| crystal | space group | system | observed | theory | remark | result |
|---|---|---|---|---|---|---|
| Pd₂Co₅Fe | P3m1 | - | - | MACE-MPA-0 (machine-learned potential) | - | formation energy from the elements 0.07 eV/atom |
| ZnSiO3 | Ibam | started as Ibam | ZnSiO3 (phase not stated): formation enthalpy = -1260 kJ/mol, or -2.612 eV/atom (298 K) | r2SCAN | - | formation energy from the elements -2.44 eV/atom |
| ZnHg₂Se₃ | C2 | - | - | HSE06@PBE | - | calculated minimum vertical band gap 1.389 eV |
| wurtzite MgTe | P63mc | +2.4% biaxial strain in the (0001) plane | unstrained MgTe (P63mc): a = 4.54, c = 7.395 Å; unstrained MgTe (wurtzite, P63mc): density = 3.86 g/cm³ (calculated density) | PBEsol | - | lattice parameter along the a axis 4.672 angstrom; cell length c 7.244 angstrom; crystal density 3.685 g/cm³; mean NN distance 2.801 angstrom; shortest Mg–X distance (X in the first shell) 2.801 angstrom; longest Mg bond length in the first coordination shell 2.819 angstrom |
| GeBi₂I₂ | R3̄m | +2.4% biaxial strain in the (0001) plane | - | LDA | doubtful | average DOS within approximately ±0.2 eV of the Fermi level 0.047 states/eV per atom |
| LiCrTiO₄ (lithium chromium titanate) | Imma | - | - | PBE+U | - | V/N 10.7 Å³/atom |
| Mg₃SeTe₂ | C222 | - | - | PET-OMat-S (machine-learned potential) | - | lowest q = 0 optical phonon frequency ν_opt (minus sign if imaginary) 34.78 1/cm |
| ZrHfCN | P4/mmm | - | - | PBEsol | - | V/N 12.0 Å³/atom |
| Ru₃MnB₂C₂ | P6̄m2 | - | - | PBEsol | doubtful | spin polarization near E_F -30.41 %; largest atomic spin magnetic moment 1.136 μB |
| AgCuCo₂ | P3m1 | - | - | PBEsol | - | average DOS within approximately ±0.2 eV of the Fermi level 0.584 states/eV per atom; largest atomic spin magnetic moment 1.714 μB |
| IrPtCoRu | P4mm | - | - | SevenNet-0 (machine-learned potential) | - | Voigt–Reuss–Hill shear modulus 43.03 GPa; isotropic Young's modulus in the Voigt–Reuss–Hill (VRH) scheme 118.6 GPa; elastic stiffness constant C11 252.3 GPa; elastic stiffness constant C12 95.44 GPa; elastic stiffness constant C13 133.7 GPa; elastic stiffness constant C33 223.2 GPa |
| Rb2GeF6 | P-3m1 | - | - | PBE | without LO-TO splitting | highest phonon wavenumber at q = 0 (without LO–TO splitting) 553 1/cm |
| ZrGeSi₂O₈ | Pm | - | - | PET-OMAD-S (machine-learned potential) | without LO-TO splitting | highest phonon wavenumber at q = 0 (without LO–TO splitting) 878 1/cm |
| Hg₂MgS₂Se | P3m1 | - | - | SevenNet-0 (machine-learned potential) | - | formation energy from the elements -0.52 eV/atom |
| Pb2HfTiO6 | Pmm2 | - | - | MACE-MPA-0 (machine-learned potential) | without LO-TO splitting | highest phonon wavenumber at q = 0 (without LO–TO splitting) 690 1/cm |
| Mn₂Zr Laves phase | - | - | - | r2SCAN | - | average DOS within approximately ±0.4 eV of the Fermi level 1.222 states/eV per atom |
| NbW₄HfC₆ | P3m1 | - | - | PET-MAD-S 1.6 (machine-learned potential) | - | incompressibility 289 GPa |
| Zn₃MgS₂Te₂ | P3m1 | - | - | PBE+D3(BJ) | - | Debye temperature from elastic constants 238.6 K |
| Pb3Ge13 | P3m1 | - | - | PBE | - | calculated bandgap 0.00 eV |
| FeNaKF₄ | I4mm | at 9 GPa | - | PBEsol | - | lattice parameter along the a axis 3.933 angstrom; cell length c 11.64 angstrom; crystal density 3.576 g/cm³; mean NN distance 2.045 angstrom; shortest Na–X distance (X in the first shell) 2.192 angstrom; longest Na bond length in the first coordination shell 2.796 angstrom |
| YSeH | P-6m2 | +1.2% uniaxial strain along [11-20] | - | r2SCAN+rVV10 | - | V/N 16.6 Å³/atom |
| Al₄PAs₂Sb | I4̄2m | - | - | HSE06 | - | calculated minimum vertical band gap 1.840 eV |
| Pb₃Ge₅ | C222 | - | - | SevenNet-l3i5 (machine-learned potential) | - | formation energy from the elements 0.19 eV/atom |
| NbSiC₂ | P3m1 | - | - | PET-MAD-S 1.6 (machine-learned potential) | - | V/N 12.3 Å³/atom |
| FeS | Fm-3m | - | FeS (P-62c): ordered moment = 3.21 μB (for Fe) | HSEsol | not the ground state | largest atomic spin magnetic moment 3.626 μB |
| Lu₂O₃ (lutetium oxide) | Ia3̄ | - | band gap = 5.5 eV | PBEsol | doubtful | calculated minimum vertical band gap 3.514 eV |
| InBiTe₃ | - | nanosheet | - | RPBE+D3 | doubtful | VBM depth below vacuum 5.17 eV |
| CoIr | R3̄m | -1.6% biaxial strain in the (0001) plane | - | PET-OMat-S (machine-learned potential) | - | V/N 12.6 Å³/atom |
| Zr₄Hf₂CP₅ | P3m1 | - | - | SevenNet-0 (machine-learned potential) | - | Voigt–Reuss–Hill shear modulus 66.12 GPa; isotropic Young's modulus in the Voigt–Reuss–Hill (VRH) scheme 171.4 GPa; elastic stiffness constant C11 226.0 GPa; elastic stiffness constant C12 83.83 GPa; elastic stiffness constant C13 112.6 GPa; elastic stiffness constant C33 191.7 GPa |
| ReVHf | Imma | +2% uniaxial strain along [100] | - | PBEsol | - | longest V bond length in the first coordination shell 2.631 angstrom; avg. transverse strain ε_T -0.604 % |
| Al₃Ni₂Pt | Fmm2 | +2.4% uniaxial strain along [100] | - | r2SCAN | - | average DOS within approximately ±0.2 eV of the Fermi level 0.369 states/eV per atom; E_strain 4.907 meV/atom; tension-positive uniaxial stress 4.869 GPa |
| WNb2VO8 | Pm | -1.5% uniaxial strain along [100] | - | PBEsol | - | V/N 11.0 Å³/atom |